Simulation summary

Q: What does r2SCAN+SOC give for rock-salt yttrium monoselenide?
A: The calculated Eg is 0.00 eV.
Measurements on it find a band gap of 0 eV (a metal, no gap).

Q: What does rev-vdW-DF2 give for Mg3Zn4S5Se2 [R3m]?
A: The electron effective mass is 0.17 mₑ.

Task: estimate the DFT-r2SCAN result for ScInAl2N4 [R-3m] ((0001)-plane biaxial strain: -2.4%).
Answer: lattice strain perpendicular to the (0001) planes 0.848 %

Q: What does DFT-HSE06 give for FeSi-type RuGe (uniaxially strained by -1% along [111]) (remark: doubtful)?
A: The calculated Eg is 0.55 eV.
As measured, unstrained RuGe (B20 cubic, P213) has a band gap of 0.15 eV (ceramic, electrical resistivity).